Calculated properties

tetragonal CoTi2 (space group I4/mmm) / HSE06 / magnetic moment: 0.2 μB/atom
tetragonal Al2Co4CrMn (space group P4/mmm) / PBEsol / magnetic moment: 0.9 μB/atom
rhombohedral Fe3Mn2Ni3 (space group R-3m) / PBEsol (remark: doubtful) / magnetic moment: 0.5 μB/atom
monoclinic MgO2V (space group C2/m) / WC+U / magnetic moment: 0.0 μB/atom
rhombohedral FeO6TlZn3 (space group R3m) / LDA / magnetic moment: 0.2 μB/atom
U3Sb4 (space group I-43d) / r²SCAN / magnetic moment: 0.9 μB/atom [lab value: saturation moment per atom = 0.669 μB (Th3P4 type)]
cubic C4H12Br4FeP (space group F-43m), (001) biaxial strain, ε∥ = +2%, ε⊥ = 0 / r2SCAN+D3(BJ) / magnetic moment: 0.2 μB/atom
trigonal Cl6CuNiRb2 (space group P-3m1) / PBEsol / magnetic moment: 0.1 μB/atom
rhombohedral Ca6Eu (space group R-3), biaxially strained by +2.4% in the (0001) plane / PBEsol / magnetic moment: 1.1 μB/atom
tetragonal AlMn5Si2 (space group I4/mmm), with the lattice vectors of Mn5Ga2Al / r²SCAN (remark: doubtful: it relaxed to a cell whose proportions differ from the given one's by over 8%) / magnetic moment: 1.9 μB/atom
rhombohedral AgCo3In2Sn2 (space group R3m), with the lattice vectors of Co3Ni2AgIn2 / r²SCAN / magnetic moment: 0.2 μB/atom
monoclinic Cu2NiO4Sn (space group P2/m), +−+− spin arrangement / AM05+U / magnetic moment: 0.0 μB/atom
tetragonal Ba2CoO6Os (space group P4/mmm), P4/mmm-ordered, unlike-pair fraction 33% / LDA / magnetic moment: 0.3 μB/atom
monoclinic Gd3O3Sb (space group C2/m) / r²SCAN (remark: not the ground state) / magnetic moment: 3.0 μB/atom
orthorhombic Co6MnRu5 (space group Cmmm) / HSE06 / magnetic moment: 1.9 μB/atom
orthorhombic HfO8Ta2V (space group C222) / PBEsol / magnetic moment: 0.2 μB/atom
AlB2-type chromium diboride / PBEsol / magnetic moment: 0.2 μB/atom
orthorhombic chromium sulfide chloride (CrSCl) (space group Pmmn) / v2-sregTM / magnetic moment: 1.0 μB/atom
tetragonal CrPbRh2 (space group I4/mmm) / PBEsol+SOC / magnetic moment: 0.0 μB/atom
tetragonal N2NiOSr3 (space group P4/mmm), with the lattice vectors of Ba3NiN2O / SOGGA / magnetic moment: 0.3 μB/atom
tetragonal Ag2NiPd9 (space group P4/mmm), biaxially strained by -2% in the (001) plane / PBEsol+SOC (remark: doubtful: the k-mesh, or the interpolation on it, may be too coarse) / magnetic moment: 0.1 μB/atom
rhombohedral AlCo8Nb2Ta (space group R3m), +1% axial strain in the [0001] direction / SCAN (remark: doubtful) / magnetic moment: 0.8 μB/atom
UCu2Ge2 (space group P4/nmm) / r²SCAN (remark: doubtful: the cells may be in different spin or electronic states, so their differences needn't come from the stated change) / magnetic moment: 0.5 μB/atom [lab value: UCu2Ge2 (I4/mmm): saturation moment per atom = 0.348 μB (single crystal, 2 K, SQUID magnetometry)]
ZnRhF6 (space group P-3) / LDA / magnetic moment: 0.1 μB/atom